First-principles data

Crystal & Space group & System & Theory & Remark & net magnetic moment μ [Bohr magnetons per atom] & experimental value \\
\hline
FeBr$_2$ (iron(II) bromide) & C2/m, No. 12 & on the lattice of MnBr2 & PBEsol+SOC & - & 0.00 & unstrained FeBr2 (P-3m1): saturation moment per atom 1.416 μB (in a saturating field, 4.2 K, magnetization above the metamagnetic transition at 3.15 T) \\
YMn2Ga2 & I4/mmm & - & SCAN+rVV10 & not the ground state & 1.44 & - \\
hafnium titanium chromium nitride (HfTi$_2$Cr$_2$N$_5$) & R3m, No. 160 & +1.6% biaxial strain in the (0001) plane & DFT-PBEsol & - & 0.49 & - \\
Rh$_4$Pt$_6$Ni$_2$CuAu$_3$ & P1, No. 1 & - & DFT (LDA) & doubtful & 0.11 & - \\
intermetallic Co$_2$Pt$_2$Ni$_3$ & Cm, No. 8 & - & DFT-PBEsol & - & 0.90 & - \\
intermetallic LaFeIrSn$_2$ & I$\bar{4}$m2, No. 119 & - & DFT (LDA) & not the ground state & 0.40 & - \\
MnMoO4 & C2/c & - & hybrid DFT (HSE06) & not the ground state & 0.83 & - \\
Mn$_6$S$_4$SeTe & Cm, No. 8 & - & DFT (r2SCAN) & not the ground state & 2.50 & - \\
rubidium cobalt fluoride (Rb$_2$CoF$_6$) & Fm$\bar{3}$m, No. 225 & -1.2% uniaxial strain along [001] & r²SCAN+rVV10 & - & 0.56 & - \\
rubidium copper manganese chloride (Rb$_2$CuMnCl$_6$) & P$\bar{3}$m1, No. 164 & - & PBEsol+SOC & - & 0.40 & - \\
intermetallic VCo & Pm$\bar{3}$m, No. 221 & - & HSE03 & - & 1.01 & - \\
manganese antimonide (MnSb$_4$) & Fmmm, No. 69 & - & PBEsol+SOC & - & 0.00 & - \\